{"formula": "CaB2C14", "sg": "Fmm2", "xc": "fully quasi-harmonic phonons in HSE06 (with r²SCAN's k-mesh correction)", "mean linear thermal expansion at 300 K in the full quasi-harmonic approximation by HSE06 [10⁻⁶/K]": 3.6}
{"formula": "promethium palladium phosphide (Pm3Pd20P6)", "sg": "#225", "xc": "fully quasi-harmonic phonons in HSE06 (with r²SCAN's k-mesh correction)", "mean linear thermal expansion at 300 K in the full quasi-harmonic approximation by HSE06 [10⁻⁶/K]": 15.0}
{"formula": "Hf-Zr-Nb-Al compound Hf3ZrNb2Al2", "sg": "#6", "xc": "fully quasi-harmonic phonons in HSE06 (with r²SCAN's k-mesh correction)", "mean linear thermal expansion at 300 K in the full quasi-harmonic approximation by HSE06 [10⁻⁶/K]": 8.3}
{"formula": "BaY4Ge3Si2O17", "sg": "#11", "xc": "fully quasi-harmonic phonons in HSE06 (with r²SCAN's k-mesh correction)", "mean linear thermal expansion at 300 K in the full quasi-harmonic approximation by HSE06 [10⁻⁶/K]": 3.6}
{"formula": "rutile MgF2", "sg": "#136", "xc": "fully quasi-harmonic phonons in HSE06 (with r²SCAN's k-mesh correction)", "mean linear thermal expansion at 300 K in the full quasi-harmonic approximation by HSE06 [10⁻⁶/K]": 11.6, "measured": "linear thermal expansion coefficient = 11.5 10⁻⁶/K"}
{"formula": "zinc-blende AlAs", "sg": "F-43m", "xc": "fully quasi-harmonic phonons in HSE06 (with r²SCAN's k-mesh correction)", "mean linear thermal expansion at 300 K in the full quasi-harmonic approximation by HSE06 [10⁻⁶/K]": 4.1, "measured": "linear thermal expansion coefficient = 5.2 10⁻⁶/K (sphalerite, 300 to 1100 K, mean, from lattice parameter data)"}
{"formula": "Zn3BeSi2O8", "sg": "#146", "xc": "fully quasi-harmonic phonons in HSE06 (with r²SCAN's k-mesh correction)", "mean linear thermal expansion at 300 K in the full quasi-harmonic approximation by HSE06 [10⁻⁶/K]": 2.2}
{"formula": "beta-Y2Si2O7", "sg": "C2/m", "xc": "fully quasi-harmonic phonons in HSE06 (with r²SCAN's k-mesh correction)", "mean linear thermal expansion at 300 K in the full quasi-harmonic approximation by HSE06 [10⁻⁶/K]": 2.1, "measured": "linear thermal expansion coefficient = 4.73 10⁻⁶/K (powder, 298.15 to 1773.15 K, high-temperature X-ray diffraction)"}
{"formula": "lithium beryllium gallium selenide (LiBe2GaSe4)", "sg": "#82", "xc": "fully quasi-harmonic phonons in HSE06 (with r²SCAN's k-mesh correction)", "mean linear thermal expansion at 300 K in the full quasi-harmonic approximation by HSE06 [10⁻⁶/K]": 8.8}
{"formula": "Sr4Dy2NiAl2O11", "sg": "#12", "xc": "fully quasi-harmonic phonons in HSE06 (with r²SCAN's k-mesh correction)", "mean linear thermal expansion at 300 K in the full quasi-harmonic approximation by HSE06 [10⁻⁶/K]": 11.7}
{"formula": "Zn2SiO4", "sg": "I-42d", "xc": "fully quasi-harmonic phonons in HSE06 (with r²SCAN's k-mesh correction)", "mean linear thermal expansion at 300 K in the full quasi-harmonic approximation by HSE06 [10⁻⁶/K]": 2.6, "measured": "Zn2SiO4 (R-3): linear thermal expansion coefficient = 2.95 10⁻⁶/K (298 to 773 K)"}
{"formula": "zircon-type ZrSiO4", "xc": "fully quasi-harmonic phonons in HSE06 (with r²SCAN's k-mesh correction)", "mean linear thermal expansion at 300 K in the full quasi-harmonic approximation by HSE06 [10⁻⁶/K]": 3.0, "measured": "linear thermal expansion coefficient = 4.1 10⁻⁶/K (zircon)"}